formula, symmetry, case, method, remark, result, experimental value
BaAl2HfO6, P4/mmm, at 1.5 GPa, HSE06, -, theoretical energy gap 3.5 eV, -
Ti2SrBaO6, No. 123, +2.4% axial strain in the [100] direction, RPBE, -, mean atomic volume 13 Å^3/atom, -
Zr2LaCsO6, No. 38, -1% axial strain in the [010] direction, PBE, -, theoretical smallest valence-to-conduction band gap at the same k-point 3.423 eV, -
NbTa3O10, No. 6, at a pressure of 5 GPa, PBEsol, -, maximum first-shell bond length around oxygen 2.192 Å; ΔV/V -2.295 %, -
Ti2HfC3, No. 12, -, PBE, -, DOS near E_F (about ±0.4 eV) 0.161 states/eV per atom, -
GeSiS4, I-4, +1% biaxial strain in the (001) plane, HSE06@PBE, -, theoretical smallest valence-to-conduction band gap at the same k-point 3.743 eV, -
GeSi7C8, R3m, -, GFN1-xTB (tight binding), -, mean atomic volume 11 Å^3/atom, -
Ti5SSe5Te4, No. 156, -, PBE+D3(BJ), -, ρ 5.847 g/cc; avg. NN distance r_NN 2.576 Å; cell length a 3.541 Å; c-axis lattice parameter 30.76 Å; average nearest-neighbor distance at the 6-coordinate Ti site 2.614 Å, -
TiZr2O6, Immm, at 1.5 GPa, PBE, -, lowest q = 0 optical phonon frequency ν_opt (minus sign if imaginary) -206.1 1/cm, -
AlInP2, No. 115, "(001) biaxial strain, ε = +1%", PBEsol, -, static dielectric constant 12, -
Cr4S3Se3, No. 146, -, LAK, -, net magnetization 0.0 μB per atom, -
AlGaCo2, No. 123, -, PET-OMat-S (machine-learned potential), -, mean atomic volume 12 Å^3/atom, -
Al3Ga4InN8, No. 8, +3% axial strain in the [001] direction, PBE, -, strain energy per atom 8.541 meV/atom; uniaxial tensile stress (negative in compression) 7.837 GPa, -
Zn4CdMgO6, No. 10, "(001) biaxial strain, ε = +1.6%", mBJ, -, theoretical smallest valence-to-conduction band gap at the same k-point 2.775 eV, -
Cu2CsBr3, No. 63, -, PBEsol, -, theoretical energy gap 1.4 eV, "optical gap 3.89 eV (powder, photoluminescence excitation peak at room temperature)"
SnVSe2S2, No. 156, -1.5% axial strain in the [1-100] direction, LDA, -, theoretical energy gap 0.0 eV, -
AlGa2As3, No. 156, "(0001) biaxial strain, ε = +1.6%", r2SCAN, -, strain energy per atom 6.169 meV/atom; ⟨σ_∥⟩ (tension positive) 2.574 GPa, -
FeSi-type RuSi, P213, -, r2SCAN, -, mean atomic volume 13 Å^3/atom, -
Ge5SSe9, No. 156, -, PBE+D3(BJ), -, DOS near E_F (about ±0.4 eV) 0.287 states/eV per atom, -
SiZrO4, No. 119, "(001) biaxial strain, ε = -2.4%", SevenNet-l3i5 (machine-learned potential), -, lowest q = 0 optical phonon frequency ν_opt (minus sign if imaginary) 144.5 1/cm, -
W3Ta2, No. 12, -, AM05, -, DOS near E_F (about ±0.2 eV) 0.506 states/eV per atom, -
Mn2Cu2AsSb, No. 99, -1.2% axial strain in the [001] direction, PBEsol, not the ground state, DOS near E_F (about ±0.2 eV) 0.616 states/eV per atom; spin polarization around the Fermi energy -39.82 %; maximum site-projected spin moment 3.543 Bohr magnetons; strain energy per atom 0.562 meV/atom; uniaxial tensile stress (negative in compression) -1.031 GPa, -
SnCdSe2Te, No. 160, -, rVV10, -, enthalpy of formation -0.3 eV atom⁻¹, -
Ge2V2O5, No. 164, -, LDA, doubtful: it includes the strain energy of another functional's geometry, enthalpy of formation -1.8 eV atom⁻¹, -
GaInPAs, No. 160, "(0001) biaxial strain, ε_∥ = +1.5%, ε_⊥ = 0", PET-MAD-S 1.6 (machine-learned potential), -, lowest q = 0 optical phonon frequency ν_opt (minus sign if imaginary) 61.80 1/cm, -
Co3Fe5, No. 12, "(001) biaxial strain, ε = +1.2%", MEAM (force field), -, strain energy per atom 3.344 meV/atom; ⟨σ_∥⟩ (tension positive) 3.819 GPa, -
Ga2In2S3Se, No. 6, -, PET-MAD-S 1.6 (machine-learned potential), -, lowest q = 0 optical phonon frequency ν_opt (minus sign if imaginary) 52.86 1/cm, -
Al4Cu3Ni5, No. 156, -, EAM (force field), -, mean atomic volume 13 Å^3/atom, -
In2GaAlO6, R3, -, LDA, -, average electron effective mass 0.24 m_0, -
FeCuRb4F8, No. 140, -, PBE+U, -, mean atomic volume 18 Å^3/atom, -
orthorhombic Ru2Si3, -, sheared by +5.4% between the [001] and [100] axes, PBEsol, -, average electron effective mass 1.34 m_0, "unstrained Ru2Si3 (orthorhombic, Pbcn): electron mass 3.9 m_e (Hall mobility and Seebeck)"
W3MoS8, No. 44, "(001) biaxial strain, ε = +0.8%", PBE+D3(BJ), doubtful, average electron effective mass 0.57 m_0, -